According to DFT (PBE), Sn3Ag2Au [Fmm2, #42] (uniaxially strained by -2% along [100]) has a mean density of states in a window of roughly ±0.2 eV centred on E_F of 0.344 states/eV per atom.
According to DFT (PBEsol), delta-WN [P-6m2, #187] has a mean density of states in a window of roughly ±0.2 eV centred on E_F of 0.499 states/eV per atom and a ⟨v_F⟩ of 7.244 10⁵ m/s.
At the DFT (PBE) level, Nb3RuN4 [P3m1] (-0.75% biaxial strain in the (0001) plane) shows a mean density of states in a window of roughly ±0.2 eV centred on E_F of 0.419 states/eV per atom.
According to PW91, tr3-CaSi2 ((0001) biaxial strain, ε_∥ = +2.4%, ε_⊥ = 0) has a mean density of states in a window of roughly ±0.2 eV centred on E_F of 0.235 states/eV per atom and a ⟨v_F⟩ of 4.105 10⁵ m/s.
According to DFT (PBEsol), NbTaN [P4/nmm, #129] (uniaxially strained by -0.8% along [110]) has a mean density of states in a window of roughly ±0.2 eV centred on E_F of 0.556 states/eV per atom, a strain energy of 1.050 meV atom⁻¹ and a uniaxial tensile stress (negative in compression) of -3.188 GPa.
According to DFT (PBEsol), Ag3Pt [Pm-3m, #221] ((001)-plane biaxial strain: +2.25%) has a mean density of states in a window of roughly ±0.2 eV centred on E_F of 0.323 states/eV per atom, a ⟨v_F⟩ of 8.670 10⁵ m/s, a strain energy of 5.186 meV atom⁻¹ and a ⟨σ_∥⟩ (tension positive) of 1.949 GPa.
According to DFT (r2SCAN), Ge [P63/mmc, #194] has a mean density of states in a window of roughly ±0.2 eV centred on E_F of 0.426 states/eV per atom.
At the PW91 level, fcc Au (under an applied pressure of 2 GPa) shows a mean density of states in a window of roughly ±0.2 eV centred on E_F of 0.290 states/eV per atom and a ⟨v_F⟩ of 13.35 10⁵ m/s.
At the LAK level, TiPtSiGe [Pmc21] (+1.5% biaxial strain in the (001) plane) shows a mean density of states in a window of roughly ±0.2 eV centred on E_F of 0.481 states/eV per atom, a strain energy of 4.105 meV atom⁻¹ and a ⟨σ_∥⟩ (tension positive) of 2.544 GPa.
According to DFT (PBE), AlIrPt [P3m1, #156] has a mean density of states in a window of roughly ±0.2 eV centred on E_F of 0.373 states/eV per atom, a ⟨v_F⟩ of 7.019 10⁵ m/s, a directionally averaged bare plasma frequency of 5.984 eV, an unscreened plasma energy in the basal plane of 7.004 eV, a c-axis unscreened plasma energy of 3.050 eV and a direction-averaged resistivity scaling figure of merit (ρ_0λ) of 10.37 10⁻¹⁶ Ω m².
At the RPBE level, CoFeVGe [F-43m, #216] shows a mean density of states in a window of roughly ±0.2 eV centred on E_F of 0.460 states/eV per atom, a ⟨v_F⟩ of 2.144 10⁵ m/s, a spin polarization ratio near the Fermi energy of 81.58 % and a maximum local spin moment of 1.042 μ_B.
According to DFT (r2SCAN), BiCuS3 [R-3c, #167] (under an applied pressure of 6 GPa) (remark: doubtful) has a mean density of states in a window of roughly ±0.2 eV centred on E_F of 0.327 states/eV per atom.
According to LDA+U, AsMn2SbO6 [R3m, #160] has a mean density of states in a window of roughly ±0.2 eV centred on E_F of 0.132 states/eV per atom, a spin polarization ratio near the Fermi energy of 100 % and a maximum local spin moment of 3.951 μ_B.
According to optB86b-vdW, AuNiY2Mg [Cmmm, #65] has a mean density of states in a window of roughly ±0.2 eV centred on E_F of 0.748 states/eV per atom.
At the DFT (PBE) level, LaSbTe [P4/nmm] (+0.8% biaxial strain in the (110) plane) (remark: doubtful) shows a mean density of states in a window of roughly ±0.2 eV centred on E_F of 0.219 states/eV per atom.
At the PW91 level, NbW6 [C2/m] (+3% biaxial strain in the (001) plane) shows a mean density of states in a window of roughly ±0.2 eV centred on E_F of 0.391 states/eV per atom.
At the DFT (PBEsol) level, AgHgBr2 [R3m, #160] shows a mean density of states in a window of roughly ±0.2 eV centred on E_F of 0.631 states/eV per atom and a ⟨v_F⟩ of 2.536 10⁵ m/s.
At the DFT (r2SCAN) level, Mo2Ta [Fmmm, #69] ((001)-plane biaxial strain: +1.5%) shows a mean density of states in a window of roughly ±0.2 eV centred on E_F of 0.512 states/eV per atom.
According to DFT (PBE), Rh [Fm-3m, #225] has a mean density of states in a window of roughly ±0.2 eV centred on E_F of 1.363 states/eV per atom, a ⟨v_F⟩ of 5.887 10⁵ m/s, a Hill-averaged shear modulus G_H of 153.9 GPa, an E_VRH of 385.3 GPa, an elastic tensor component C11 of 412.9 GPa and an elastic tensor component C12 of 181.2 GPa. When it is measured, the shear modulus is 153 GPa, the Young's modulus is 379 GPa (fcc), the C11 is 412.6 GPa (single crystal, 300 K) and the C12 is 194 GPa (single crystal).
At the PBE+SOC level, ZrHf4C2N3 [Imm2, #44] ((001) biaxial strain, ε_∥ = +1%, ε_⊥ = 0) shows a mean density of states in a window of roughly ±0.2 eV centred on E_F of 0.271 states/eV per atom.
According to DFT (PBE), HfTi2Si3 [Cmmm] (at 12 GPa) (remark: doubtful) has a mean density of states in a window of roughly ±0.2 eV centred on E_F of 0.455 states/eV per atom.
According to DFT (PBEsol), PdCoMn2 [P4/mmm, #123] has a mean density of states in a window of roughly ±0.2 eV centred on E_F of 0.564 states/eV per atom, a ⟨v_F⟩ of 3.275 10⁵ m/s, a spin polarization ratio near the Fermi energy of 54.13 % and a maximum local spin moment of 3.440 μ_B.
At the optB88-vdW level, TiHfN [Cmmm, #65] (uniaxially strained by -0.5% along [100]) shows a mean density of states in a window of roughly ±0.2 eV centred on E_F of 0.457 states/eV per atom, a strain energy of 0.345 meV atom⁻¹ and a uniaxial tensile stress (negative in compression) of -1.591 GPa.
According to rev-vdW-DF2, In2GaSbAs4 [I-4] (on the lattice of In2GaAlAs4) has a mean density of states in a window of roughly ±0.2 eV centred on E_F of 0.319 states/eV per atom.